DFT results

Task: estimate the DFT-PBEsol result for WC-type NbN [P-6m2].
Answer: lattice constant a 2.935 Å and lattice constant c 2.857 Å
In the lab, NbN (P-6m2) shows a = 2.95, c = 2.772 Å (WC type, N-deficient, NbN0.80-NbN0.90).

Task: estimate the DFT-PBEsol result for a P dopant on a Se site (PSe) (next to 1 Cd and 3 Zn) in hexagonal ordered Cd0.5Zn0.5Se [P63mc] (1 in every 16, with -1.5% equibiaxial strain parallel to (0001) in the ordered crystal's frame).
Answer: lattice constant a 4.068 Å, lattice constant c 13.79 Å, mean distance from the doped site to its 4 nearest neighbours 2.355 Å and change in volume per atom -0.183 %

Task: estimate the DFT-r2SCAN result for cubic CsPbBr3 [Pm-3m].
Answer: lattice constant a 5.944 Å, density 4.585 g/cm³, mean distance to the nearest neighbour 3.218 Å and mean distance from Br to its 2 nearest neighbours 2.972 Å
In experiments on CsPbBr3 (Pm-3m), a = 5.874 Å (cubic perovskite). In experiments on CsPbBr3 (orthorhombic, Pnma), the density is 4.87 g/cm³ (300 K).

Q: What does DFT-PBE give for monoclinic cesium dihydrogen arsenate [P21/m]?
A: The lattice constant a is 5.191 Å, the lattice constant b is 6.642 Å, the lattice constant c is 8.174 Å, the density is 3.381 g/cm³, the mean distance to the nearest neighbour is 1.514 Å and the β of the conventional cell is 107.4 °.
As measured, CsH2AsO4 (I-42d) has a density of 3.53 g/cm³ (single crystal).

Task: estimate the DFT-PBEsol result for Re2C [P63/mmc].
Answer: lattice constant a 2.839 Å and lattice constant c 9.833 Å
Experimentally, it has a = 2.842, c = 9.858 Å (powder XRD).

Q: What does PBE+D3(BJ) give for PtS2 [P-3m1]?
A: The lattice constant a is 3.579 Å, the lattice constant c is 4.670 Å, the density is 8.309 g/cm³, the mean distance to the nearest neighbour is 2.392 Å and the mean spacing of the layers is 4.670 Å.
Experiment gives it a = 3.544, c = 5.029 Å (CdI2 type) and a density of 7.66 g/cm³ (298 K).

Task: estimate the DFT-PBEsol result for a Cd dopant on an Al site (CdAl) in tetragonal Al2AsPO8 [I-4] (1 of 4 replaced).
Answer: lattice constant a 7.312 Å, lattice constant c 15.37 Å, mean distance from the doped site to its 4 nearest neighbours 2.126 Å and change in volume per atom 6.142 %

Task: estimate the DFT-PBEsol result for a Ge dopant on a N site (GeN) in monoclinic sodium nitrate [C2/c] (1 of 6 replaced).
Answer: lattice constant a 9.021 Å, lattice constant b 5.194 Å, lattice constant c 6.282 Å, mean distance from the doped site to its 3 nearest neighbours 1.697 Å and change in volume per atom 4.436 %

Q: What does DFT-PBEsol give for triclinic TeSe5 [P1]?
A: The lattice constant a is 4.073 Å, the lattice constant b is 6.627 Å and the lattice constant c is 6.655 Å.

Task: estimate the DFT-PBE result for 3C-silicon carbide [F-43m].
Answer: lattice constant a 4.378 Å, density 3.174 g/cm³, mean distance to the nearest neighbour 1.896 Å and shortest distance between two atoms other than H 1.896 Å
Measurements on it find a = 4.357 Å (3C polytype (zincblende), single crystal, X-ray diffraction) and a density of 3.17 g/cm³ (zincblende, 300 K).

Task: estimate the DFT-PBEsol result for a Sn dopant on an Al site (SnAl) in rhombohedral aluminum nitride [R3m] (+2.25% biaxial strain in the (111) plane, 1/16 doping).
Answer: lattice constant a 3.165 Å, lattice constant c 7.588 Å, mean distance from the doped site to its 4 nearest neighbours 2.073 Å and change in volume per atom 0.894 %

Task: estimate the DFT-PBE result for I substituting for S in a sheet of TaS2 (1 in 24).
Answer: lattice constant a 3.354 Å, height between the outermost atoms 3.692 Å, mean distance from the doped site to its 3 nearest neighbours 2.919 Å and change in area per atom 0.838 %

Q: What does DFT-r2SCAN give for Sr substituting for K in KSb2 [C2/m] (8.33% Sr)?
A: The lattice constant a is 13.34 Å, the lattice constant b is 4.202 Å, the lattice constant c is 8.485 Å, the mean distance from the doped site to its 11 nearest neighbours is 3.830 Å and the change in volume per atom is -1.198 %.

Task: estimate the DFT-PBEsol result for trigonal ordered Cd0.5Zn0.5S [P3m1].
Answer: lattice constant a 3.940 Å and lattice constant c 13.07 Å

Task: estimate the DFT (LDA) result for H4NF phase I.
Answer: lattice constant a 4.341 Å and lattice constant c 7.037 Å
In experiments on H4NF (P63mc), a = 4.441, c = 7.173 Å (wurtzite (B4)).

Task: estimate the DFT-PBE result for orthorhombic CdAs [Pbca].
Answer: lattice constant a 6.106 Å, lattice constant b 7.937 Å, lattice constant c 8.170 Å, density 6.285 g/cm³, mean distance to the nearest neighbour 2.577 Å and shortest distance between two atoms 2.476 Å
When it is measured, a = 5.993, b = 7.819, c = 8.011 Å (powder, X-ray diffraction, on the paper's own axes) and the density is 6.63 g/cm³ (orthorhombic).